Crystal  Symmetry  System  Theory  Remark  Result  measured
Rb2ClI  R-3m  -  LDA  -  formation energy -1.9 eV/atom  -
GeSi9  Cm  -  SevenNet-l3i5 (machine-learned potential)  -  volume 21 Å³/atom  -
NaMoO2  R-3m  -  PBE  -  density of states within about 0.2 eV of the Fermi level 0.267 states/eV per atom; mean Fermi velocity 6.235 10⁵ m/s  -
rock-salt lanthanum monosulfide  Fm-3m  -  PBEsol  without LO-TO splitting  highest zone-center phonon frequency 268 cm-1  -
Co2Pt2PdNi  C2/m  -0.5% biaxial strain in the (001) plane  MACE-MPA-0 (machine-learned potential)  -  volume 13 Å³/atom  -
rutile niobium dioxide  P4_2/mnm  -  PBE  -  elastic constant C33 346.0 GPa; elastic constant C44 92.16 GPa; Poisson's ratio (Hill average) 0.315; longitudinal speed of sound in a polycrystal 7.978 km/s; transverse speed of sound in a polycrystal 4.145 km/s; elastic Debye temperature 603.5 K  NbO2 (I41/a): Debye temperature 597 K (from elastic constants, from low-temperature ultrasonic elastic constants); NbO2 (tetragonal, I41/a): Poisson's ratio 0.318 (298 K, Hill average from single-crystal constants, ultrasonic pulse), longitudinal speed of sound 7.877 km/s (298 K, Hill average from single-crystal constants, ultrasonic pulse), transverse speed of sound 4.069 km/s (298 K, Hill average from single-crystal constants, ultrasonic pulse)
Sn5STe4  I4/mmm  +1% biaxial strain in the (001) plane  PET-OMAD-S (machine-learned potential)  -  volume 30 Å³/atom  -
Cu2NiBi  Fm-3m  -  r2SCAN+rVV10  -  volume 15 Å³/atom  -